DFT results

[HISS] ordered Be₂Zr₀.₅Ti₀.₅ (Immm, no. 71), under biaxial strain of -1% in the (001) plane: calculated band gap = 0.0 eV
[DD-RSH-CAM] Li₇O₂Cl₃ (I4/mmm, no. 139), in the unit cell of Li₇O₂Br₃: calculated band gap = 8.1 eV
[PBEsol] Rb₂VF₄ (I4/mmm, no. 139), +1% (001) biaxial strain, out-of-plane dimension fixed: calculated band gap = 0.9 eV
[HSE12s] A15 Ta₃Sn, under biaxial strain of -2.4% in the (001) plane: calculated band gap = 0.0 eV; vs experimental value: unstrained Ta3Sn (A15, Pm-3n): band gap 0 eV (a metal, no gap)
[AM05] V₄Mo (R-3m, no. 166), 16 GPa: calculated band gap = 0.0 eV
[HSE06] Na₂YAuI₅Br (P1, no. 1): calculated band gap = 3.5 eV
[r2SCAN] Ba2PtH4 (I4/mmm): calculated band gap = 2.1 eV
[HSE06] CoNiW₂Sb₄ (P-3m1, no. 164): calculated band gap = 0.0 eV
[HSE06] LaTiN2 (P4/mmm), on the lattice of LaMoN2: calculated band gap = 0.0 eV
[PBEsol] CaCuF6 (R-3), +0.8% biaxial strain in the (0001) plane: calculated band gap = 0.0 eV
[revM11] RbSrCaO6I (R3): calculated band gap = 10.0 eV
[SOGGA] L12 Ni₃Co, under biaxial strain of +2.4% in the (001) plane: calculated band gap = 0.0 eV
[MGGAC] Sr₄YSc₇O₁₆ (Pm, no. 6): calculated band gap = 4.3 eV
[r2SCAN] HgSnSe (Cmme, no. 67), under biaxial strain of -2% in the (001) plane: calculated band gap = 0.0 eV
[rVV10] SnSSe (P3m1, no. 156): calculated band gap = 0.5 eV; vs experimental value: SnSSe (alloy, P-3m1): band gap 1.59 eV (nanostructure, diffuse reflectance)
[r2SCAN+D3(BJ)] Cs₂KNaOI₂ (Immm, no. 71): calculated band gap = 2.0 eV
[HSE06] LaMg6Al2 (P4/mmm): calculated band gap = 0.0 eV
[PBEsol] AuGeAs (R3m, no. 160), in the unit cell of AuSiAs: calculated band gap = 0.0 eV
[HSE06] SnC₂N₂S₂ (P-1, no. 2): calculated band gap = 3.2 eV; vs experimental value: optical gap 3.37 eV (powder, diffuse reflectance)
[PBEsol+SOC] rutile-type tantalum(IV) oxide: calculated band gap = 0.0 eV; vs experimental value: TaO2 (P42/mnm): band gap 0.3 eV (film, spectroscopic ellipsometry)
[ωB97X] RbCa₂Cl₅ (Immm, no. 71): calculated band gap = 11.1 eV
[optB88-vdW] ordered HgS₀.₂₅Se₀.₂₅Te₀.₅ (I-42m, no. 121), uniaxially strained by -2.4% along [110]: calculated band gap = 0.0 eV
[optB88-vdW] ordered Mg₀.₅Cd₀.₅Se₀.₇₅Te₀.₂₅ (Pm, no. 6): calculated band gap = 0.9 eV
[rVV10] SeOF2 (P21/m), at 1 GPa: calculated band gap = 3.5 eV
[LDA] BeCd3SeTe3 (Cm): calculated band gap = 0.6 eV
[r2SCAN+D4+SOC] ordered Cs₀.₅Rb₀.₅Mg₀.₅Cd₀.₅P (Pmm2, no. 25): calculated band gap = 1.3 eV
[N12-SX] TlInSeBr₆ (I-4, no. 82): calculated band gap = 2.3 eV
[HSE06] InAl₆N₇ (R3m, no. 160), uniaxially strained by +0.5% along [0001]: calculated band gap = 2.5 eV
[HSE06] dipotassium monoxide (P4₂/mnm, no. 136): calculated band gap = 1.8 eV
[CAM-B3LYP] InGa₃NP₂As (Pmm2, no. 25): calculated band gap = 3.2 eV
[PBEsol] Ba₄P₂FBr (P2/m, no. 10): calculated band gap = 0.9 eV
[PBEsol] Ta₄Cr₃ (P6/mmm, no. 191), uniaxially strained by +3.6% along [0001]: calculated band gap = 0.0 eV